Simulation summary

With HSE, we obtain for a neutral missing In atom ($\mathrm{v_{In}}$) (site 3 of 3) in In$_5$AlP$_6$ (P$\bar{4}$m2) (24-atom simulation cell) a computed largest energy gap near the Fermi level of 1.204 eV and a computed ε(lowest unoccupied) − ε(highest occupied) of 0.000 eV.
Calculations on a neutral native Al interstitial ($\mathrm{Al_{i}}$) in wurtzite AlAs (36-atom simulation cell) with r²SCAN yield a computed largest energy gap near the Fermi level of 1.004 eV and a computed ε(lowest unoccupied) − ε(highest occupied) of 0.000 eV. Experiment gives undoped AlAs (F-43m) a band gap of 2.16 eV.
With r²SCAN, we obtain for a neutral Ti-on-Si antisite ($\mathrm{Ti_{Si}}$) in CaTiSiO$_5$ (C2/c) (32-atom simulation cell) a computed largest energy gap near the Fermi level of 3.622 eV and a computed ε(lowest unoccupied) − ε(highest occupied) of 3.622 eV.
With rSCAN, we obtain for MgZnO$_2$ (R$\bar{3}$m) a computed largest energy gap near the Fermi level of 3.334 eV and a computed ε(lowest unoccupied) − ε(highest occupied) of 3.334 eV. When Mg0.5Zn0.5O (alloy) is measured, the band gap is 4.5 eV (film).
Calculations on a two-dimensional structure of SnSSe with GGA-PBEsol yield a computed largest energy gap near the Fermi level of 0.812 eV and a computed ε(lowest unoccupied) − ε(highest occupied) of 0.812 eV.
With r2SCAN0, we obtain for a neutral B vacancy in GaAl2BN4 (Pm) (32-atom cell) a computed largest energy gap near the Fermi level of 3.117 eV, a M$_{tot}$ per cell of 1 Bohr magnetons and a largest on-site spin moment of 0.332 Bohr magnetons.
With GGA-PBEsol, we obtain for InGa3Al3P7 (Cm) a computed largest energy gap near the Fermi level of 1.370 eV and a computed ε(lowest unoccupied) − ε(highest occupied) of 1.370 eV.
Calculations on Cl at the F position ($\mathrm{Cl_{F}}$) in KBe$_2$BO$_3$F$_2$ (R32) (site fraction 1/8) with GGA-PBEsol yield a computed largest energy gap near the Fermi level of 5.747 eV and a computed ε(lowest unoccupied) − ε(highest occupied) of 5.747 eV. In experiments on undoped KBe2BO3F2 (R32), the optical gap is 8.43 eV (UV absorption edge).
With HSE, we obtain for a neutral native Ge interstitial ($\mathrm{Ge_{i}}$) in GeSi$_{11}$ (P3m1) (36-atom simulation cell) a computed largest energy gap near the Fermi level of 0.337 eV and a computed ε(lowest unoccupied) − ε(highest occupied) of 0.337 eV.
Calculations on N at the O position ($\mathrm{N_{O}}$) in alpha-quartz SiO$_2$ (P3$_2$21) (site fraction 1/18) with HSE06@PBE yield a computed largest energy gap near the Fermi level of 3.753 eV, a computed ε(lowest unoccupied) − ε(highest occupied) of 2.895 eV, a M$_{tot}$ per cell of 1 Bohr magnetons and a largest on-site spin moment of 0.285 Bohr magnetons. As measured, undoped SiO2 (quartz, P3121) has a band gap of 9.0 eV (approximate).
With HSE06@PBE, we obtain for N at the O position ($\mathrm{N_{O}}$) (site 2 of 4) in orthorhombic LaTaO$_4$ (site fraction 1/16) a computed largest energy gap near the Fermi level of 2.179 eV, a computed ε(lowest unoccupied) − ε(highest occupied) of 2.008 eV, a M$_{tot}$ per cell of 1 Bohr magnetons and a largest on-site spin moment of 0.246 Bohr magnetons.
Calculations on Al at the Zn position ($\mathrm{Al_{Zn}}$) (site 5 of 5) in Mg$_3$Zn$_5$S$_8$ (Pm) (site fraction 1/10) with MS2 yield a computed largest energy gap near the Fermi level of 2.740 eV and a computed ε(lowest unoccupied) − ε(highest occupied) of 0.000 eV.
With HSE06@PBE, we obtain for a neutral In-on-Ga antisite ($\mathrm{In_{Ga}}$) (site 1 of 3) in InGa$_3$Al$_2$N$_6$ (P3m1) (36-atom simulation cell) a computed largest energy gap near the Fermi level of 2.078 eV and a computed ε(lowest unoccupied) − ε(highest occupied) of 2.078 eV.
With HSE, we obtain for Mo$_2$SSe$_3$ (P$\bar{6}$m2) a computed largest energy gap near the Fermi level of 0.874 eV and a computed ε(lowest unoccupied) − ε(highest occupied) of 0.874 eV.
Calculations on O at the N position ($\mathrm{O_{N}}$) (next to 3 Si and 1 Zn) in ZnSiN$_2$ (P3m1) (site fraction 1/18) with r2SCAN+D3(BJ) yield a computed largest energy gap near the Fermi level of 0.453 eV and a computed ε(lowest unoccupied) − ε(highest occupied) of 0.000 eV.
With r²SCAN, we obtain for a neutral Si vacancy in chalcopyrite BeSiAs2 (I-42d) (32-atom cell) (remark: doubtful: the cell, or its vacuum, may be too small for this result) a computed largest energy gap near the Fermi level of 1.005 eV and a computed ε(lowest unoccupied) − ε(highest occupied) of 1.005 eV.